crystal & space group & system & method & remark & result & lab value \\
\hline
RuFeAl2 & P4/mmm & at 6 GPa & SevenNet-0 (machine-learned potential) & - & mean atomic volume 12.4 A^3/atom & - \\
gadox & #164 & lattice fixed to that of Lu$_{2}$O$_{2}$S & DFT (PBEsol) & - & maximum local spin moment 6.767 μ_B & unstrained Gd2O2S (P-3m1): ordered moment 6.78 μB (powder, for Gd, 1.8 K, magnetisation plateau above 12 T) \\
zirconium(IV) telluride & - & nanosheet & HSE06 hybrid DFT & doubtful: this k-mesh is coarse for a metal & E$_{vac}$ − E$_{F}$ 4.86 eV & - \\
VZrC$_{2}$ & #166 & uniaxial strain ∥ [11$\bar{2}$0]: -1.2% & r2SCAN meta-GGA & - & DOS within ~0.2 eV of E$_{F}$ 0.432 states/eV per atom; mean Fermi speed 4.172 10⁵ m/s & - \\
GaIn3N4 & Pm & +1% biaxial strain in the (001) plane & GFN1-xTB (tight binding) & - & mean atomic volume 16.3 A^3/atom & - \\
carborundum & #156 & - & r2SCAN meta-GGA & - & mean atomic volume 10.3 A^3/atom & SiC (R3m): volume 10.36 Å³/atom (diffraction) \\
Zn3SSeTe & No. 156 & - & DFT (PBEsol) & - & ΔH$_{f}$ -0.58 eV/atom & - \\
MoW & #65 & +2% biaxial strain in (100), no Poisson relaxation & DFT (PBEsol) & - & DOS at E$_{F}$ 0.527 states/eV per atom; mean Fermi speed 7.735 10⁵ m/s; E$_{strain}$ 25.60 meV/atom; mean in-plane stress (negative in compression) 13.02 GPa & - \\
TaCo$_{3}$Li$_{2}$O$_{8}$ & #166 & - & PET-OMat-S (machine-learned potential) & - & elastic constant C$_{44}$ 57.20 GPa; Voigt-Reuss-Hill Poisson ratio ν$_{VRH}$ 0.292; v$_{L}$ (polycrystal) 5.966 km s⁻¹; aggregate shear-wave velocity V$_{S}$ 3.236 km s⁻¹; θ$_{D}$^el 500.8 K & - \\
Mg$_{2}$PBr & #156 & - & SCAN & doubtful & harmonic mean of the directional hole effective masses 0.439 m_e & - \\
Sc2Cd3SnO8 & Cm & - & r2SCAN meta-GGA & - & cell length a 18.43 Å; length of lattice vector b 3.363 Å; unit cell dimension c 6.381 Å; theoretical density 5.726 g/cc; mean nearest-neighbor separation 2.085 Å; lattice angle β of the conventional cell 98.82 ° & - \\
IrCu2Al & R3m & at 5 GPa & r2SCAN meta-GGA & - & relative volume variation -2.371 % & - \\
Zn$_{6}$SSe$_{5}$ & #156 & - & PET-MAD-S 1.6 (machine-learned potential) & - & elastic constant C$_{44}$ 24.75 GPa; Voigt-Reuss-Hill Poisson ratio ν$_{VRH}$ 0.296; v$_{L}$ (polycrystal) 4.478 km s⁻¹; aggregate shear-wave velocity V$_{S}$ 2.409 km s⁻¹; θ$_{D}$^el 284.8 K & - \\
Ga2PAs & Pmn21 & +2% biaxial strain in the (001) plane & GFN1-xTB (tight binding) & - & mean atomic volume 23.7 A^3/atom & - \\
nickel & - & under biaxial strain of -1.5% in the (001) plane & SevenNet-0 (machine-learned potential) & - & mean atomic volume 10.6 A^3/atom & unstrained Ni (Fm-3m): volume 10.94 Å³/atom (293 K, diffraction) \\
AlYN$_{2}$ & #156 & - & DFT (PBE) & - & average electron effective mass 0.25 m_e & - \\
ZrNb3O8 & Pmm2 & - & DFT (PBE) & - & ΔH$_{f}$ -2.68 eV/atom & - \\
Zn$_{3}$MgS$_{2}$Se$_{2}$ & #156 & - & r2SCAN meta-GGA & - & mean atomic volume 21.9 A^3/atom & - \\
PbAl7 & P4/mmm & - & PET-OMat-S (machine-learned potential) & - & isotropic shear modulus μ (Hill approximation) 16.14 GPa; E$_{VRH}$ 44.08 GPa; elastic constant C$_{11}$ 70.80 GPa; elastic constant C$_{12}$ 45.01 GPa; elastic constant C$_{13}$ 45.26 GPa; elastic constant C$_{33}$ 78.76 GPa & - \\
Pb$_{6}$SSe$_{4}$Te & #187 & - & MACE-MPA-0 (machine-learned potential) & - & lowest optical-branch frequency at the BZ center (negative for an imaginary mode) -40.61 1/cm & - \\
ZnMg$_{2}$CdS$_{3}$Se & #8 & under biaxial strain of -2.4% in the (001) plane & r2SCAN meta-GGA & - & distance from sulfur to the furthest atom in its first coordination sphere 2.533 Å; out-of-plane strain normal to (001) 3.238 % & - \\
Co$_{2}$IrTa & #123 & pressure: 10 GPa & DFT (PBEsol) & - & DOS within ~0.2 eV of E$_{F}$ 0.777 states/eV per atom; mean Fermi speed 3.246 10⁵ m/s & - \\
ZnMgO$_{2}$ & #156 & pressure: 1.5 GPa & vdW-DF-cx & - & calculated energy gap 1.87 eV & Mg0.5Zn0.5O (alloy): band gap 4.5 eV (film) \\
CuTa$_{2}$ & #123 & - & DFT (PBEsol) & - & calculated energy gap 0.00 eV & - \\
GaScYN$_{3}$ & #156 & -3.6% biaxial strain in (0001), no Poisson relaxation & DFT (PBE) & - & calculated direct band gap 1.581 eV & - \\
Pt$_{4}$S$_{3}$Se$_{5}$ & #156 & under biaxial strain of -0.8% in the (0001) plane & PBE+D3(BJ) & - & cell length a 3.671 Å; unit cell dimension c 19.18 Å; theoretical density 9.434 g/cc; mean nearest-neighbor separation 2.463 Å; shortest S–neighbor distance in the first coordination shell 2.426 Å; distance from sulfur to the furthest atom in its first coordination sphere 2.428 Å & - \\
gold & - & - & DFT (PBE) & - & elastic constant C$_{44}$ 26.58 GPa; Voigt-Reuss-Hill Poisson ratio ν$_{VRH}$ 0.436; v$_{L}$ (polycrystal) 3.010 km s⁻¹; aggregate shear-wave velocity V$_{S}$ 1.011 km s⁻¹; θ$_{D}$^el 130.8 K & C44 42.4 GPa (single crystal, 300 K), Poisson's ratio 0.4 (298 K), longitudinal speed of sound 3240 m/s (293 K, hard drawn), transverse speed of sound 1.2 km/s (approximate), Debye temperature 170 K (approximate) \\
GaTlSeTe & #69 & uniaxial strain ∥ [100]: +1% & HSE06@PBE & - & calculated direct band gap 0.877 eV & - \\
SnGeO$_{2}$ & #129 & under biaxial strain of -0.75% in the (001) plane & HSE06@PBE & - & calculated energy gap 1.67 eV & - \\
Hg$_{6}$SeS$_{2}$Te$_{3}$ & #157 & under biaxial strain of -1.5% in the (10$\bar{1}$0) plane & PET-OMAD-S+D3(BJ) (machine-learned potential) & - & mean atomic volume 29.0 A^3/atom & - \\
NbNa$_{2}$SbO$_{6}$ & #148 & R$\bar{3}$ ordering, 0% unlike pairs & vdW-DF & doubtful: it includes the strain energy of another functional's geometry & relative energy E$_{rel}$ (reference: R3 ordering) -47.55 meV/atom & - \\
Fe3Ge & Pm-3m & - & r2SCAN meta-GGA & doubtful & mean atomic volume 12.3 A^3/atom & Fe3Ge (P63/mmc): volume 12.21 Å³/atom (diffraction) \\